First-principles data

compound, symmetry, system, functional, result, observed
Ni3Co4, "P6_3/m, no. 176", -, r2SCAN+rVV10, energy width of the hyperbolic regime 0.00 eV; chroma C* 1; color coordinate L* 86; CIELAB a* 1; b* (yellowness/blueness) 0.0; smallest principal value of ħω_p 6.24 eV, -
Al2BeSiN4, "I-4, no. 82", temperature: 300, "Boltzmann equation in PET-MAD, on a structure that the potential relaxed and DFT didn't", "off-diagonal share of the lattice thermal conductivity at 300 K in an MLIP-based BTE calculation 0.09 %; MLIP-BTE ratio of four-phonon to total scattering for heat-conducting modes at T = 300 K 1.7 %; phonon mean-free-path at a normalised accumulated thermal conductivity of 0.5 at 300 K (Peierls–Boltzmann equation, ML interatomic potential) 156.7 nm; lattice contribution to the a-axis thermal conductivity at 300 K (MLFF + BTE) 131.71 W/m-K; lattice thermal conductivity along the b axis at 300 K from the Boltzmann transport equation with a machine-learning potential 131.71 W/m-K; κph ∥ c (300 K, BTE, ML potential) 113.63 W/m-K", -
Rb2PbO3, Cmc21, -, r2SCAN+rVV10, atomic volume 20 Å³ per atom, volume = 20.34 Å³/atom (diffraction)
MgCu2SiSe3S, "Cm, no. 8", (001) facet, r2SCAN+rVV10, surface formation energy 0.5 J/m², -
AlZnSbTe, "R3m, no. 160", -, r2SCAN, "lattice contribution to the thermal conductivity along a at 300 K (Boltzmann transport, r2SCAN functional) 16.11 W/m-K; lattice thermal conductivity along the b axis at 300 K (BTE, r2SCAN) 16.11 W/m-K; c-axis lattice thermal conductivity at 300 K from the Boltzmann transport equation with r2SCAN 14.38 W/m-K; Λ50 at 300 K (phonon BTE, r2SCAN) 90.8 nm; isotope-pure κph at T = 300 K, averaged over directions (BTE, r2SCAN) 16.15 W/m-K; proportion of heat-carrying phonon scattering due to four-phonon interactions in an r2SCAN BTE calculation at 300 K 15.0 %", -
Rh6FeMg5, "Immm, no. 71", -, "r2SCAN, from the optical spectrum", free-carrier plasma energy 4.61 eV, -
GaSrH5, "Pnma, no. 62", -, r2SCAN, bulk modulus B0 27 GPa, -
Hf2Te, "C2/m, no. 12", -, r2SCAN, current spin polarization P (majority minus minority) 0.00 %; smallest principal plasma frequency 1.50 eV; largest principal plasma frequency 2.88 eV; ρ × λ 32.3 10⁻¹⁶ Ω m²; product of bulk resistivity and mean free path along the most favourable axis 19.5 10⁻¹⁶ Ω m²; ρλ along the worst axis 56.9 10⁻¹⁶ Ω m², -